First-principles data

Calculations on MnRuZn4 (P4/mmm) with r²SCAN (remark: doubtful: it relaxed to a cell whose proportions differ from the given one's by over 8%) yield a frequency of the lowest Γ-point optical mode (negative values denote imaginary frequencies) of 100.4 1/cm.
Calculations on MgP4 (No. 14) with r²SCAN yield a frequency of the lowest Γ-point optical mode (negative values denote imaginary frequencies) of 127.0 1/cm, a mean phonon thermal conductivity κph at a temperature of 300 K of 7.852 W/m-K and an isotopically pure lattice thermal conductivity κ_pure at 300 K, averaged over x, y and z of 7.921 W/m-K.
With PBEsol, we obtain for LiNb3O8 (No. 15) an incompressibility of 103 GPa.
Calculations on Br3Cu2IK6 (No. 5) with r²SCAN yield a CBM effective mass of 0.91 m_0.
With r²SCAN, we obtain for Ag2GaSScSe3 (No. 1) (remark: doubtful) a directionally averaged hole effective mass (harmonic mean) of 1.078 m_0.
Calculations on Ga2In2PSb3 (No. 156) (-1.6% [0001] uniaxial strain) with r²SCAN yield a strain energy of 2.508 meV/atom and an axial stress under uniaxial loading (tensile positive) of -1.691 GPa.
Calculations on ordered Mg0.5Hg0.5Te (No. 115) with HSE06 yield a computed bandgap of 1.38 eV.
With HSE06, we obtain for MgCd2Zn3S6 (Cm) a computed bandgap of 2.79 eV.
With r²SCAN, we obtain for Mg2Nb2O7 (No. 12) (remark: without LO-TO splitting) a highest-frequency Γ mode without LO–TO splitting of 923 1/cm.
Calculations on orthorhombic NiGe (Pnma) (+1% uniaxial strain along [001]) with PET-OMAD-S (machine-learned potential) yield a frequency of the lowest Γ-point optical mode (negative values denote imaginary frequencies) of 101.4 1/cm.
With HSEsol+SOC, we obtain for SnSi3Ge2N8 (Pm) a computed bandgap of 4.21 eV.
With PBEsol, we obtain for Mg3O8Sn2Zn (No. 164) (remark: without LO-TO splitting) a highest-frequency Γ mode without LO–TO splitting of 722 1/cm.
With PBEsol, we obtain for CdMgSTe (Pmm2) (-0.75% biaxial strain in the (100) plane) a strain energy of 0.741 meV/atom and a ⟨σ∥⟩ (tension positive) of -0.560 GPa.
Calculations on Ge4HfTa2V4Zr (No. 107) with HSE06 yield a N(E) within ~0.4 eV of EF of 0.330 states/eV per atom.
Calculations on Bi4Se3 (R-3m) with r2SCAN+D3(BJ) yield a ρ of 8.256 g/cc, a mean nearest-neighbor separation of 2.940 Å, a length of lattice vector a of 4.260 Å and an average distance from the Bi site to its first coordination shell of 2.989 Å.
With revPBE0, we obtain for KNaS (P4/nmm) (remark: without LO-TO splitting) a highest-frequency Γ mode without LO–TO splitting of 204 1/cm.
With LAK, we obtain for Al3B3P2Sb4 (No. 156) (remark: doubtful: it includes the strain energy of another functional's geometry) an E_f of 0.33 eV per atom.
With LDA, we obtain for As2Mn (No. 58) a net magnetic moment μ of 0.33 μ_B/atom.
Calculations on Ge2Ti2VZr (No. 115) ((001) plane strained biaxially by -0.5%) with LDA yield a N(E) within ~0.2 eV of EF of 0.843 states/eV per atom.
Calculations on C49 Si2Zr (-3% [100] uniaxial strain) with r²SCAN yield a frequency of the lowest Γ-point optical mode (negative values denote imaginary frequencies) of 153.7 1/cm.
Calculations on Mn2SnTe4 (No. 65) with PBEsol+SOC (remark: not the ground state) yield a net magnetic moment μ of 0.00 μ_B/atom.
Calculations on As6Ca3W2 (No. 139) with PET-OMat-S (machine-learned potential) (remark: without LO-TO splitting) yield a highest-frequency Γ mode without LO–TO splitting of 318 1/cm.
Calculations on AlGeS2 (No. 166) with PET-OMAD-S (machine-learned potential) yield an incompressibility of 71 GPa.
As measured, unstrained SnTa3 (Pm-3n) has a volume of 18.36 Å³/atom (diffraction). With PET-OMAD-S (machine-learned potential), we obtain for A15 SnTa3 (-1% [111] uniaxial strain) a volume per atom of 18.1 A^3/atom.
Calculations on Cs4Au2SbP (Amm2) with AK13 yield an average electronic part of the relative permittivity of 5.188 and a direction-averaged n(0) of 2.278.
Calculations on In2Ga2N3Sb (R3m) (at 16 GPa) with SOGGA11 (remark: doubtful) yield a N(E) within ~0.2 eV of EF of 0.180 states/eV per atom.
Calculations on ordered Ge0.5Sn2.5C (No. 25) with PBEsol yield a volume per atom of 22.4 A^3/atom.
Calculations on double perovskite Ba2O6SbSc ((001) plane strained biaxially by +2.25%) with N12 yield a strain energy of 11.92 meV/atom and a ⟨σ∥⟩ (tension positive) of 6.180 GPa.
With PBEsol+DMFT, we obtain for MnIr5 (Cmmm) a largest persistent d-electron local moment in the paramagnet of 2.189 Bohr magnetons and a max. d-shell μ_inst of 2.865 Bohr magnetons.
Calculations on ordered Ti0.75Hf0.25Al2 (No. 156) with r²SCAN (remark: doubtful) yield a room-temperature resistivity of 30.5 μΩ-cm.
Measurements on unstrained MgSiO3 (enstatite, Pbca) find a band gap of 8.8 eV (300 K, normal-incidence specular reflectance). Calculations on akimotoite (MgSiO3) (R-3) (+6.75% shear strain between [11-20] and [0001]) with PBEsol yield a computed Eg^dir of 6.067 eV.
Calculations on Al3As4Ga2P (No. 44) (P = 1 GPa) with GFN1-xTB (tight binding) yield a frequency of the lowest Γ-point optical mode (negative values denote imaginary frequencies) of 53.48 1/cm.